First-principles data

ScCu2AlO4 (C2/m) | r2SCAN0 | theoretical direct gap Eg,dir 4.511 eV
AlN3Sc2 (Immm, no. 71), (001) biaxial strain, ε = -3% | r2SCANh | theoretical direct gap Eg,dir 2.528 eV
C2SiZr (P6_3mc, no. 186) | rVV10 | theoretical direct gap Eg,dir 0.727 eV
magnesium zirconate (MgZrO3) (Cm, no. 8), (001) biaxial strain, ε = -3.6% | HSE06@PBE | theoretical direct gap Eg,dir 4.724 eV
Al2InN4Y (Pm, no. 6) | GW (G0W0 from PBE) | theoretical direct gap Eg,dir 2.558 eV
KLuHf2Se6 (Amm2) | r²SCAN | theoretical direct gap Eg,dir 1.201 eV
InGaP2 (P3m1), +2% uniaxial strain along [0001], other dimensions held | HSE06@PBE | theoretical direct gap Eg,dir 1.327 eV [observed: unstrained InGaP2 (alloy, F-43m): band gap = 1.9 eV (295 K)]
AlGa4N5 (R3m, no. 160), strained +1.12% in shear between [1-100] and [0001] | PBE+D3 | theoretical direct gap Eg,dir 2.066 eV [observed: Al0.2Ga0.8N (alloy, P63mc): optical gap = 3.88 eV (film, n-type, on sapphire, from transmission cut-off near 320 nm, nominal composition, optical transmission)]
Ge2HfO8Zr (P2, no. 3), using the HfZrTi2O8 cell parameters | r2SCAN0 | theoretical direct gap Eg,dir 5.973 eV
HgLa4Se8Zn (I-4, no. 82), (001) biaxial strain, ε = -1% | PBEsol+U | theoretical direct gap Eg,dir 1.364 eV
HfZr2O6 (Immm) | PBE0@PBE | theoretical direct gap Eg,dir 6.220 eV
niningerite (magnesium sulphide) | LDA | theoretical direct gap Eg,dir 3.536 eV
MgCo2O4 (Pmmn) | PBE+U | theoretical direct gap Eg,dir 2.161 eV
N5Sc3Y2 (I4/mmm, no. 139) | PW91 (remark: doubtful: the gap is so narrow that the bands may be crossed or inverted) | theoretical direct gap Eg,dir 0.135 eV
Al2PAs (Pm), on the lattice of Ga2PAs | PBE0 | theoretical direct gap Eg,dir 2.698 eV
defect chalcopyrite mercury gallium selenide, uniaxial strain ε = +0.75% along [001] | LDA | theoretical direct gap Eg,dir 0.855 eV [observed: unstrained HgGa2Se4 (thiogallate, I-4): smallest direct gap = 1.95 eV (300 K, optical)]
AsSbSr3 (Pm-3m, no. 221), under an applied pressure of 2 GPa | GW (G0W0 from PBEsol) | theoretical direct gap Eg,dir 0.735 eV
AlB2N3 (Cm, no. 8), (001) biaxial strain, ε = -2.4% | LDA | theoretical direct gap Eg,dir 3.858 eV
B2Ga3InP6 (P3m1, no. 156) | SCAN | theoretical direct gap Eg,dir 0.453 eV
CaHfO6PbTi (Pm, no. 6), under an applied pressure of 12 GPa | HSE06 (remark: doubtful: the cells may differ in a second way, such as a distortion that only some of them made, so their differences needn't come from the stated change) | theoretical direct gap Eg,dir 4.132 eV
stannous oxide (SnO) (Cmc2_1, no. 36) | r2SCAN+rVV10 | theoretical direct gap Eg,dir 1.850 eV [observed: SnO (P4/nmm): smallest direct gap = 2.27 eV]
BiNaSe2 (R-3m, no. 166), using the AgBiSe2 cell parameters | PBEsol | theoretical direct gap Eg,dir 0.855 eV
NaSrP (P-62m), +1% biaxial strain in the (0001) plane, other dimensions held | LDA | theoretical direct gap Eg,dir 0.961 eV
AlBN2 (P3m1), -1.2% biaxial strain in the (0001) plane | GW (G0W0 from PBE) | theoretical direct gap Eg,dir 6.432 eV
Al4AsP2Sb (Cm, no. 8) | PBEsol | theoretical direct gap Eg,dir 0.775 eV
Mo2Se3Te5W2 (P3m1, no. 156) | HSE06@PBE (remark: doubtful: the step to a band edge, which was taken from another method's bands, may not hold here) | theoretical direct gap Eg,dir 0.808 eV
GaInN2 (P3m1, no. 156) | HSE03 | theoretical direct gap Eg,dir 1.213 eV [observed: In0.5Ga0.5N (alloy, wurtzite, P63mc): band gap = 1.75 eV (film, 295 K, optical absorption)]
HfS5SeSn2, 2D form, biaxial in-plane strain ε = +0.75% | HSE06@PBE | theoretical direct gap Eg,dir 2.059 eV
OsAl2 (I4/mmm) | r²SCAN | theoretical direct gap Eg,dir 1.460 eV
Si2Sn (I-4m2, no. 119), (110) biaxial strain, ε = +1.6% | GW (G0W0 from PBE) | theoretical direct gap Eg,dir 0.716 eV
As2Ga3P (P6_3mc, no. 186) | PBEsol | theoretical direct gap Eg,dir 0.730 eV
C5Si4Zr (P3m1, no. 156) | HSE06@PBE | theoretical direct gap Eg,dir 1.873 eV